trigonal UBi2O6 [#164], +2% isotropic strain within the (0001) plane | r2SCAN meta-GGA | theoretical smallest direct gap: 2.035 eV
monoclinic Ti5FeSn2O [#8] | r2SCAN meta-GGA | formation energy: -0.8 eV per atom
rhombohedral LaAlP2O6 [#166], using the LaAlB2O6 cell parameters | r2SCAN meta-GGA | theoretical band gap: 3.7 eV
triclinic Na4Li4HfSnO8 [#2] | M08-SO | theoretical smallest direct gap: 6.456 eV
Ni3Cu3Ga2 [Pmmm] | PET-OMat-S (machine-learned potential) | shear modulus (Hill average): 63.94 GPa | Young's modulus (Hill average): 168.6 GPa | Poisson's ratio (Hill average): 0.319 | longitudinal speed of sound in a polycrystal: 5.212 km/s | transverse speed of sound in a polycrystal: 2.690 km/s | elastic Debye temperature: 392.9 K
tetragonal LaRu2In2B [#123] | BEEF-vdW | density of states within about 0.2 eV of the Fermi level: 0.386 states/eV per atom
orthorhombic MgAg2TeSe4 [#74], Imma ordering, 62% unlike pairs | DFT (PBEsol) | formation energy: -0.3 eV per atom
cubic Laves phase HfW2 | optB88-vdW | theoretical band gap: 0.0 eV
LaYTa2O8 [C2], +2% biaxial strain in the (001) plane | HSE06@PBE | theoretical band gap: 6.0 eV
HfZrS2Se2 [P1] | HSE06 hybrid DFT | theoretical band gap: 1.3 eV
cubic Pb7SnSe8 [#225], using the Pb7SnS8 cell parameters | r2SCAN meta-GGA | bulk modulus: 78 GPa
orthorhombic Pt2Ni3TiAl6 [#38] | r2SCAN meta-GGA | lattice constant a: 2.844 Å | lattice constant b: 6.602 Å | lattice constant c: 17.16 Å | density: 7.998 g/cm³ | mean distance to the nearest neighbour: 2.523 Å | shortest distance from Pt to its first shell of neighbours: 2.584 Å
monoclinic La3B2C2N2 [#12], -1% isotropic strain within the (100) plane | DFT (PBEsol) | volume: 15 Å³ per atom
Ga5N3P2 [R3m] | SevenNet-l3i5 (machine-learned potential) | elastic constant C44: 43.88 GPa | Poisson's ratio (Hill average): 0.311 | Vickers hardness (empirical estimate): 6.543 GPa | longitudinal speed of sound in a polycrystal: 5.632 km/s | transverse speed of sound in a polycrystal: 2.948 km/s | elastic Debye temperature: 397.4 K
ReMo3S7Se [P3m1] | r²SCAN+D3(BJ) | density: 5.906 g/cm³ | mean distance to the nearest neighbour: 2.408 Å | lattice constant a: 3.201 Å | lattice constant c: 24.64 Å | mean distance from the Re site to its 6 nearest neighbours: 2.382 Å
tetragonal In3Al2B2N7 [#107] | PET-MAD-S 1.6 (machine-learned potential) (remark: without LO-TO splitting) | highest zone-center phonon: 1752 cm⁻¹
full-Heusler VCo2Sn | DFT (PBEsol) | density: 9.144 g/cm³ | mean distance to the nearest neighbour: 2.569 Å | lattice constant a: 5.933 Å | mean distance from the V site to its 8 nearest neighbours: 2.569 Å; vs measured: a = 5.96 Å (L2_1 Heusler)
orthorhombic Sn2Ge3Te5 [#71] | PET-OMAD-S (machine-learned potential) (remark: without LO-TO splitting) | highest zone-center phonon: 138 cm⁻¹
rhombohedral Sc2Ir3Pb2 [#160], using the Sc2Ir3Sn2 cell parameters | DFT (PBEsol) | density of states within about 0.2 eV of the Fermi level: 0.345 states/eV per atom
Mg2ZnAs2 [Ibam], on the lattice of Mg2ZnSb2 | r2SCAN meta-GGA | mean distance to the nearest neighbour: 2.698 Å | mean distance from the As site to its 7 nearest neighbours: 2.906 Å
monoclinic MgVPO6 [#8] | HSE06 hybrid DFT | density: 3.076 g/cm³ | mean distance to the nearest neighbour: 1.639 Å | lattice constant a: 9.828 Å | lattice constant b: 3.525 Å | lattice constant c: 6.407 Å | β of the conventional cell: 100.4 °
orthorhombic molybdenum(VI) oxide (MoO3) [#63], -0.8% isotropic strain within the (100) plane | HSE06 hybrid DFT | theoretical smallest direct gap: 1.925 eV; vs measured: MoO3 (orthorhombic alpha-MoO3, Pnma): smallest direct gap = 3.2 eV (nanostructure, diffuse reflectance spectroscopy)
tetragonal calcium tungstate (CaWO4) [#88], +3% [001] uniaxial strain | r2SCAN meta-GGA | energy relative to the unstrained cell: 3.560 meV/atom | uniaxial stress, positive in tension: 3.116 GPa
rhombohedral Ti4VC2N3 [#160] | PET-OMat-S (machine-learned potential) | formation energy: -1.3 eV per atom
trigonal PdAu3Ga6 [#156] | MACE-MPA-0 (machine-learned potential) | elastic constant C44: 20.75 GPa | Poisson's ratio (Hill average): 0.431
rhombohedral Ca2RuAuO6 [#146] | PBEsol+DMFT | largest lasting moment of a d shell in the paramagnet: 0.877 μB | largest instantaneous moment of a d shell: 1.818 μB | mass enhancement of the quasiparticles: 1.840
Y2ScInO6 [R-3] | QSGW | theoretical band gap: 6.9 eV
orthorhombic MoPt2 [#71], pressurized to 8 GPa | HSE12s | density of states within about 0.2 eV of the Fermi level: 0.481 states/eV per atom | mean Fermi velocity: 6.568 10⁵ m/s
trigonal Au7Ag2 [#162] | r2SCAN meta-GGA | density of states within about 0.2 eV of the Fermi level: 0.241 states/eV per atom
Ba2ZrO4 [I4/mmm], on the lattice of Ba2AlO4 | PET-OMAD-S (machine-learned potential) | shear modulus (Hill average): 61.96 GPa | Young's modulus (Hill average): 169.3 GPa | elastic constant C11: 431.6 GPa | elastic constant C12: 123.1 GPa | elastic constant C13: 127.2 GPa | elastic constant C33: 306.6 GPa
WC-type zirconium monotelluride, -2.4% [11-20] uniaxial strain | r2SCAN meta-GGA | volume: 24 Å³ per atom; vs measured: unstrained ZrTe (P-6m2): volume = 23.68 Å³/atom (diffraction)
Ga4Al3P3Sb4 [R3m] | DFT (PBEsol) | theoretical band gap: 0.0 eV